First-principles data

[HSE06+D3(BJ)] C6H6 [Pbca], +2.25% biaxial strain in the (010) plane: average volume per atom = 10 Å3/atom [lab value: unstrained C6H6 (Pbca): volume = 10.30 Å³/atom (150 K, diffraction)]
[DFT (r2SCAN)] monoclinic PdCo3SiGe3 [Cm], -2.4% biaxial strain parallel to (100): average volume per atom = 13 Å3/atom
[DFT (PBEsol)] Co6CuAg [Pmm2]: average volume per atom = 11 Å3/atom
[r²SCAN+rVV10] MnFe2Si3 [Cmmm], on the lattice of MnFe2Ge3: net magnetic moment μ = 1.0 μB per atom